{"formula": "Ag2KPCl6", "sg": "R3", "xc": "r²SCAN+D3(BJ)", "remark": "doubtful", "c [Å]": 19.96}
{"formula": "GaCo4Sc5", "sg": "P4/mmm", "case": "+0.8% [100] uniaxial strain", "xc": "DFT-PBEsol", "c [Å]": 15.77, "ρ_calc [g cm⁻³]": 5.747, "mean nearest-neighbour (NN) spacing [Å]": 2.682, "shortest Sc nearest-neighbour distance [Å]": 2.644, "distance from scandium to the furthest atom in its first coordination sphere [Å]": 3.133, "mean transverse strain ε_trans [%]": -0.261}
{"formula": "Sc3FeGa3Ge2", "sg": "P-62m", "case": "+2% biaxial strain in the (10-10) plane", "xc": "DFT-r2SCAN", "c [Å]": 4.038, "ρ_calc [g cm⁻³]": 5.811, "mean nearest-neighbour (NN) spacing [Å]": 2.591, "shortest Ga nearest-neighbour distance [Å]": 2.534, "distance from gallium to the furthest atom in its first coordination sphere [Å]": 2.681, "lattice strain perpendicular to the (10-10) planes [%]": -1.336}
{"formula": "HfTiO4", "sg": "I-4m2", "xc": "DFT-HSE06", "remark": "doubtful: two programs disagree under PBEsol", "c [Å]": 10.06, "avg. NN distance at the Hf site (6 neighbors) [Å]": 2.053}
{"formula": "Al2Sr3O6", "sg": "I4/mmm", "case": "under biaxial strain of +1.2% in the (100) plane", "xc": "DFT-r2SCAN", "c [Å]": 20.46, "ρ_calc [g cm⁻³]": 4.763, "mean nearest-neighbour (NN) spacing [Å]": 2.050, "shortest Al nearest-neighbour distance [Å]": 1.805, "distance from aluminum to the furthest atom in its first coordination sphere [Å]": 1.929, "lattice strain perpendicular to the (100) planes [%]": -1.186}
{"formula": "AlYCO", "sg": "R-3m", "case": "-2.4% [11-20] uniaxial strain", "xc": "DFT-r2SCAN", "c [Å]": 31.18, "ρ_calc [g cm⁻³]": 4.535, "mean nearest-neighbour (NN) spacing [Å]": 2.028, "shortest O nearest-neighbour distance [Å]": 1.821, "distance from oxygen to the furthest atom in its first coordination sphere [Å]": 1.821, "mean transverse strain ε_trans [%]": 0.544}
{"formula": "Cd3BeTeS3", "sg": "Amm2", "xc": "DFT-HSE06", "remark": "doubtful: two programs disagree under PBEsol", "c [Å]": 11.71}
{"formula": "GaSrSiH", "sg": "P3m1", "case": "under biaxial strain of -1.2% in the (10-10) plane", "experimental value": "unstrained GaSrSiH (P3m1): a = 4.188, c = 5.003 Å (diffraction)", "xc": "DFT-HSE06", "c [Å]": 4.924, "ρ_calc [g cm⁻³]": 4.200, "lattice strain perpendicular to the (10-10) planes [%]": 0.512}
{"formula": "PtS", "sg": "P4_2/m", "case": "under biaxial strain of -1% in the (100) plane", "experimental value": "unstrained PtS (cooperite, P42/mmc): density 10.292 g/cm³ (from unit cell)", "xc": "DFT-HSE06", "c [Å]": 6.527, "ρ_calc [g cm⁻³]": 11.19, "mean nearest-neighbour (NN) spacing [Å]": 2.310, "shortest Pt nearest-neighbour distance [Å]": 2.298, "distance from platinum to the furthest atom in its first coordination sphere [Å]": 2.342, "lattice strain perpendicular to the (100) planes [%]": 1.059}
{"formula": "Mg2PdAl", "sg": "P4/mmm", "case": "-2.4% uniaxial strain along [100]", "xc": "DFT-r2SCAN", "c [Å]": 4.133, "ρ_calc [g cm⁻³]": 4.510, "mean nearest-neighbour (NN) spacing [Å]": 2.848, "shortest Pd nearest-neighbour distance [Å]": 2.848, "distance from palladium to the furthest atom in its first coordination sphere [Å]": 2.910, "mean transverse strain ε_trans [%]": 1.055}
{"formula": "Cu2Pd3Mg", "sg": "P-3m1", "case": "under biaxial strain of +3% in the (10-10) plane", "xc": "DFT-r2SCAN", "c [Å]": 5.406, "ρ_calc [g cm⁻³]": 9.095, "mean nearest-neighbour (NN) spacing [Å]": 2.592, "shortest Cu nearest-neighbour distance [Å]": 2.583, "distance from copper to the furthest atom in its first coordination sphere [Å]": 2.766, "lattice strain perpendicular to the (10-10) planes [%]": -2.622}
{"formula": "GaZn2Ca3", "sg": "P-3m1", "case": "under biaxial strain of +0.5% in the (10-10) plane", "xc": "DFT-r2SCAN", "c [Å]": 12.75, "ρ_calc [g cm⁻³]": 3.614, "mean nearest-neighbour (NN) spacing [Å]": 3.151, "shortest Ca nearest-neighbour distance [Å]": 3.145, "distance from calcium to the furthest atom in its first coordination sphere [Å]": 3.230, "lattice strain perpendicular to the (10-10) planes [%]": -0.284}
{"formula": "CuAu2", "sg": "Fmmm", "case": "I4mm ordered phase", "xc": "DFT-r2SCAN", "c [Å]": 11.38, "ρ_calc [g cm⁻³]": 16.25, "mean nearest-neighbour (NN) spacing [Å]": 2.682}
{"formula": "CoC4N2H4Br2", "sg": "Cmmm", "xc": "r²SCAN+rVV10", "remark": "doubtful", "c [Å]": 3.658}
{"formula": "PbGa3Co4", "sg": "R-3m", "xc": "DFT-r2SCAN", "remark": "doubtful: two programs disagree under PBEsol", "c [Å]": 23.15}
{"formula": "Bi2Si3O9", "sg": "P63/m", "case": "-2.4% uniaxial strain along [1-100]", "xc": "DFT-r2SCAN", "c [Å]": 9.619, "ρ_calc [g cm⁻³]": 5.641, "mean nearest-neighbour (NN) spacing [Å]": 1.694, "shortest Si nearest-neighbour distance [Å]": 1.611, "distance from silicon to the furthest atom in its first coordination sphere [Å]": 1.651, "mean transverse strain ε_trans [%]": 0.604}